* Sn6Ge3Pb2Si (No. 5): PET-OMat-S (machine-learned potential) volume 33 Å³ per atom
* Sb8S6Te5Se (No. 6): r²SCAN+D3(BJ) volume 29 Å³ per atom
* SiO2 (No. 33): PW91 volume 14 Å³ per atom; vs lab value: SiO2 (P3221): volume = 12.55 Å³/atom (diffraction)
* TaSnS2Se2 (P2/m): PBE+D3(BJ) volume 23 Å³ per atom
* Ru4Co3 (No. 166): SevenNet-l3i5 (machine-learned potential) volume 13 Å³ per atom
* CaHF (No. 216): PBE+D3(BJ) volume 13 Å³ per atom
* L1₀-ordered AgAu: EAM (force field) volume 17 Å³ per atom
* HfCoGa (No. 189): PBEsol volume 15 Å³ per atom
* PtNiTe2 (No. 160): LDA volume 21 Å³ per atom
* Co (No. 225): PBE volume 11 Å³ per atom; vs lab value: volume = 11.13 Å³/atom (291 K, diffraction)
* Ba2ZrSnO6 (P4/mmm): PBE volume 15 Å³ per atom
* cubic CsPbCl3: PBE volume 38 Å³ per atom; vs lab value: volume = 35.22 Å³/atom (diffraction)
* KCrS2 (No. 166): PBEsol volume 20 Å³ per atom; vs lab value: volume = 19.99 Å³/atom (diffraction)
* KLi4TaO5 (No. 2): SevenNet-0 (machine-learned potential) volume 11 Å³ per atom
* Fe6Sn3SiGe2 (No. 156): PET-OMat-S (machine-learned potential) volume 16 Å³ per atom
* TaNbC2 (P-6m2): PBEsol volume 11 Å³ per atom